Simulation summary

La2Fe2Si2C (space group C2/m) / r2SCAN / highest magnetic moment on any atom: 1.68 μ_B / volume magnetization μ0M: 0.00 T / magnitude of the spin polarization at the Fermi level: 0.0 % / lowest energy among non-FM spin configurations, referenced to FM: -81 meV per magnetic atom
Fe1 La1 Si1 (space group #129) / r2SCAN / highest magnetic moment on any atom: 2.42 μ_B / volume magnetization μ0M: 0.00 T / magnitude of the spin polarization at the Fermi level: 0.0 % / lowest energy among non-FM spin configurations, referenced to FM: -152 meV per magnetic atom
Dy3 Pb1 Pd2 Y2 (space group #12) / r2SCAN (remark: 4f moments left out; the magnetic order is undecided) / highest magnetic moment on any atom: 0.09 μ_B / volume magnetization μ0M: 0.03 T / magnitude of the spin polarization at the Fermi level: 5 % / lowest energy among non-FM spin configurations, referenced to FM: 2 meV per magnetic atom
K1 Se5 Zr4 (space group #194) / r2SCAN / highest magnetic moment on any atom: 0.11 μ_B / volume magnetization μ0M: 0.03 T / magnitude of the spin polarization at the Fermi level: 55 % / lowest energy among non-FM spin configurations, referenced to FM: 1 meV per magnetic atom
Pt7AuO16 (space group C2/m) / r2SCAN (remark: the magnetic order is undecided) / highest magnetic moment on any atom: 0.33 μ_B / volume magnetization μ0M: 0.04 T / lowest energy among non-FM spin configurations, referenced to FM: 9 meV per magnetic atom
Al3 Ge1 Rh4 (space group #229) / r2SCAN (remark: the magnetic order is undecided) / highest magnetic moment on any atom: 0.18 μ_B / volume magnetization μ0M: 0.08 T / magnitude of the spin polarization at the Fermi level: 38 % / lowest energy among non-FM spin configurations, referenced to FM: 1 meV per magnetic atom
YCo2B2C (space group I4/mmm) / r2SCAN / highest magnetic moment on any atom: 1.02 μ_B / volume magnetization μ0M: 0.00 T / magnitude of the spin polarization at the Fermi level: 0.0 % / lowest energy among non-FM spin configurations, referenced to FM: -37 meV per magnetic atom
Ba1 Eu1 O2 (space group #129) / r2SCAN (remark: the magnetic order is undecided) / highest magnetic moment on any atom: 6.62 μ_B / volume magnetization μ0M: 0.00 T / magnitude of the spin polarization at the Fermi level: 0.0 % / lowest energy among non-FM spin configurations, referenced to FM: -2 meV per magnetic atom
Ba1 Fe1 O3 (space group #160) / r2SCAN / highest magnetic moment on any atom: 3.61 μ_B / volume magnetization μ0M: 0.27 T / lowest energy among non-FM spin configurations, referenced to FM: -116 meV per magnetic atom; vs expt.: Ba1 Fe1 O3 (cubic perovskite, Pm-3m): saturation moment per atom = 0.7 μB (powder, in a saturating field, magnetisation)
L10 FePd / r2SCAN / highest magnetic moment on any atom: 3.26 μ_B / volume magnetization μ0M: 1.49 T / magnitude of the spin polarization at the Fermi level: 59 % / lowest energy among non-FM spin configurations, referenced to FM: 88 meV per magnetic atom; vs expt.: ordered moment = 3.01 μB (for Fe, extrapolated from room temperature to 0 K, by neutron diffraction); FePd (L1_0, P4/mmm): saturation magnetisation = 1.37 T (298 K)
Ba1 Fe2 K1 O6 (space group #166) / r2SCAN / highest magnetic moment on any atom: 3.73 μ_B / volume magnetization μ0M: 0.00 T / lowest energy among non-FM spin configurations, referenced to FM: -37 meV per magnetic atom
Ag1 Pd3 (space group #221) / r2SCAN (remark: the magnetic order is undecided) / highest magnetic moment on any atom: 0.20 μ_B / volume magnetization μ0M: 0.11 T / magnitude of the spin polarization at the Fermi level: 15 % / lowest energy among non-FM spin configurations, referenced to FM: 1 meV per magnetic atom
Eu2 H2 S1 (space group #164) / r2SCAN / highest magnetic moment on any atom: 6.58 μ_B / volume magnetization μ0M: 1.72 T / magnitude of the spin polarization at the Fermi level: 100 % / lowest energy among non-FM spin configurations, referenced to FM: 26 meV per magnetic atom
Ni2 Sn2 Th1 U1 (space group #115) / r2SCAN / highest magnetic moment on any atom: 1.94 μ_B / volume magnetization μ0M: 0.00 T / lowest energy among non-FM spin configurations, referenced to FM: -5 meV per magnetic atom
Sr2NiMnO6 (space group Fm-3m) / r²SCAN+U / highest magnetic moment on any atom: 2.83 μ_B / volume magnetization μ0M: 0.31 T / magnitude of the spin polarization at the Fermi level: 99 % / lowest energy among non-FM spin configurations, referenced to FM: 70 meV per magnetic atom
ThCr2Si2-type PrCo2P2 / r2SCAN (remark: 4f moments left out) / highest magnetic moment on any atom: 0.84 μ_B / volume magnetization μ0M: 0.26 T / magnitude of the spin polarization at the Fermi level: 10 % / lowest energy among non-FM spin configurations, referenced to FM: 6 meV per magnetic atom; vs expt.: ordered moment = 2.75 μB (for Pr, at 1.5 K, by neutron diffraction, on a polycrystal)
Al6 Gd2 Ge4 Pt1 (space group #166) / r2SCAN / highest magnetic moment on any atom: 7.07 μ_B / volume magnetization μ0M: 0.64 T / magnitude of the spin polarization at the Fermi level: 9 % / lowest energy among non-FM spin configurations, referenced to FM: 4 meV per magnetic atom
Pd2 Pu1 (space group #139) / PBEsol / highest magnetic moment on any atom: 4.65 μ_B / volume magnetization μ0M: 0.00 T / magnitude of the spin polarization at the Fermi level: 0.0 % / lowest energy among non-FM spin configurations, referenced to FM: -15 meV per magnetic atom
C1 Ga1 Mn3 (space group #221) / r2SCAN / highest magnetic moment on any atom: 3.07 μ_B / volume magnetization μ0M: 0.00 T / magnitude of the spin polarization at the Fermi level: 0.0 % / lowest energy among non-FM spin configurations, referenced to FM: -16 meV per magnetic atom; vs expt.: ordered moment = 1.8 μB (cubic perovskite type, for Mn, 4.2 K, antiferromagnetic state, neutron diffraction), saturation moment per atom = 0.852 μB (cubic perovskite, ferromagnetic cubic phase)
Cd3 Gd1 Lu2 (space group #123) / r2SCAN / highest magnetic moment on any atom: 7.41 μ_B / volume magnetization μ0M: 0.62 T / magnitude of the spin polarization at the Fermi level: 18 % / lowest energy among non-FM spin configurations, referenced to FM: 5 meV per magnetic atom
Co2 I1 Pr2 Si2 (space group #11) / r2SCAN (remark: 4f moments left out; the magnetic order is undecided) / highest magnetic moment on any atom: 0.40 μ_B / volume magnetization μ0M: 0.00 T / magnitude of the spin polarization at the Fermi level: 0.0 % / lowest energy among non-FM spin configurations, referenced to FM: -1 meV per magnetic atom
Ge1 Pr1 Sc1 (space group #139) / r2SCAN (remark: 4f moments left out) / highest magnetic moment on any atom: 0.26 μ_B / volume magnetization μ0M: 0.15 T / magnitude of the spin polarization at the Fermi level: 52 %; vs expt.: saturation moment per atom = 0.7833 μB (polycrystal, 2 K, magnetization)
H1 Sn1 Ti3 (space group #221) / r²SCAN+rVV10 (remark: the magnetic order is undecided) / highest magnetic moment on any atom: 0.24 μ_B / volume magnetization μ0M: 0.00 T / magnitude of the spin polarization at the Fermi level: 0.0 % / lowest energy among non-FM spin configurations, referenced to FM: -2 meV per magnetic atom
As1 Se1 U1 (space group #129) / r2SCAN (remark: the magnetic order is undecided) / highest magnetic moment on any atom: 2.42 μ_B / volume magnetization μ0M: 0.45 T / magnitude of the spin polarization at the Fermi level: 77 % / lowest energy among non-FM spin configurations, referenced to FM: 1 meV per magnetic atom; vs expt.: ordered moment = 1.5 μB (ZrSiS type, for U), saturation moment per atom = 0.43 μB (4.2 K, spontaneous moment from easy-axis magnetisation)
Fe1 Si1 Ti1 (space group #46) / BEEF-vdW (remark: the magnetic order is undecided) / highest magnetic moment on any atom: 1.18 μ_B / volume magnetization μ0M: 0.04 T / magnitude of the spin polarization at the Fermi level: 15 % / lowest energy among non-FM spin configurations, referenced to FM: 2 meV per magnetic atom
Ni5GeTe2 (space group I4/mmm) / r²SCAN+rVV10 (remark: the magnetic order is undecided) / highest magnetic moment on any atom: 0.17 μ_B / volume magnetization μ0M: 0.00 T / magnitude of the spin polarization at the Fermi level: 0.0 % / lowest energy among non-FM spin configurations, referenced to FM: -1 meV per magnetic atom
Gd5 Ni2 (space group #15) / r2SCAN / highest magnetic moment on any atom: 7.25 μ_B / volume magnetization μ0M: 2.49 T / magnitude of the spin polarization at the Fermi level: 13 % / lowest energy among non-FM spin configurations, referenced to FM: 6 meV per magnetic atom
Co1 Cu1 Ga1 (space group #99) / r2SCAN / highest magnetic moment on any atom: 1.59 μ_B / volume magnetization μ0M: 0.19 T / magnitude of the spin polarization at the Fermi level: 11 %
Cd1 Np1 Pb2 (space group #123) / r2SCAN / highest magnetic moment on any atom: 3.98 μ_B / volume magnetization μ0M: 0.00 T / magnitude of the spin polarization at the Fermi level: 0.0 % / lowest energy among non-FM spin configurations, referenced to FM: -71.5 meV per magnetic atom
Er1 Fe4 Ge2 (space group #58) / r2SCAN (remark: 4f moments left out) / highest magnetic moment on any atom: 2.68 μ_B / volume magnetization μ0M: 1.09 T / magnitude of the spin polarization at the Fermi level: 14 % / lowest energy among non-FM spin configurations, referenced to FM: 20 meV per magnetic atom
GdZrP (space group I4/mmm) / r2SCAN / highest magnetic moment on any atom: 7.28 μ_B / volume magnetization μ0M: 0.00 T / magnitude of the spin polarization at the Fermi level: 0.0 % / lowest energy among non-FM spin configurations, referenced to FM: -15 meV per magnetic atom
Ni1 Rh2 Sb3 Te3 (space group #19) / r2SCAN (remark: the magnetic order is undecided) / highest magnetic moment on any atom: 0.36 μ_B / volume magnetization μ0M: 0.00 T / magnitude of the spin polarization at the Fermi level: 0.0 % / lowest energy among non-FM spin configurations, referenced to FM: -2 meV per magnetic atom